Calculated properties

Q: What does PET-OMat-S (machine-learned potential) give for trigonal PbTeWO6 [P3, no. 143]?
A: The V/N is 16.1 Å³/atom.

Task: estimate the GGA-PBEsol result for rhombohedral TiNb2Ir4Al [R-3m, no. 166].
Answer: V/N 15.1 Å³/atom

Task: estimate the optB86b-vdW+U result for tetragonal Cu2CdSiSe4 [I-42m, no. 121].
Answer: V/N 22.7 Å³/atom

Q: What does MEAM (force field) give for Cu3Au-type PdCu3 (-1% uniaxial strain along [111])?
A: The V/N is 12.0 Å³/atom.
Experimentally, unstrained PdCu3 (Pm-3m) has a volume of 12.56 Å³/atom (diffraction).

Task: estimate the GGA-PBEsol result for orthorhombic Sc4PdPtAl2 [Pmm2, no. 25].
Answer: V/N 18.9 Å³/atom

Task: estimate the GGA-PBEsol result for rhombohedral Be3CdMg3S7 [R3m, no. 160].
Answer: V/N 19.1 Å³/atom

Task: estimate the SevenNet-l3i5 (machine-learned potential) result for orthorhombic In4CO4 [Cmc21, no. 36].
Answer: V/N 19.1 Å³/atom

Q: What does GGA-PBEsol give for Ta2Pt2S6TeSe [Cm]?
A: The V/N is 19.7 Å³/atom.

Task: estimate the r2SCAN+D3(BJ) result for monoclinic C4H4As8 [P21/c, no. 14].
Answer: V/N 17.9 Å³/atom

Task: estimate the r²SCAN result for cubic Ta3Sn [Pm-3n, no. 223].
Answer: V/N 18.6 Å³/atom
In the lab, Ta3Sn (Pm-3n) shows a volume of 18.36 Å³/atom (diffraction).

Q: What does rMS-RPBEl give for rhombohedral FePt [R-3m, no. 166]?
A: The V/N is 13.8 Å³/atom.
In experiments on FePt (P4/mmm), the volume is 13.80 Å³/atom (diffraction).

Q: What does EAM (force field) give for orthorhombic CoPt2Cu3 [Pmmm, no. 47] (+0.5% biaxial strain in the (001) plane)?
A: The V/N is 12.4 Å³/atom.

Task: estimate the GGA-PBEsol result for chalcopyrite AgAlS2 (at 3 GPa).
Answer: V/N 19.9 Å³/atom
Experiment gives AgAlS2 (I-42d) at ambient pressure a volume of 20.80 Å³/atom (diffraction).

Q: What does r²SCAN give for orthorhombic BeTl2SiTe4 [Fmm2, no. 42]?
A: The V/N is 30.1 Å³/atom.

Task: estimate the PET-OMAD-S (machine-learned potential) result for triclinic La4Y3AlO12 [P-1, no. 2] (+1.2% biaxial strain in the (100) plane).
Answer: V/N 14.4 Å³/atom

Q: What does GGA-PBEsol give for tetragonal ordered Lu2Sn0.5Si0.5S [I-4m2, no. 119]?
A: The V/N is 21.9 Å³/atom.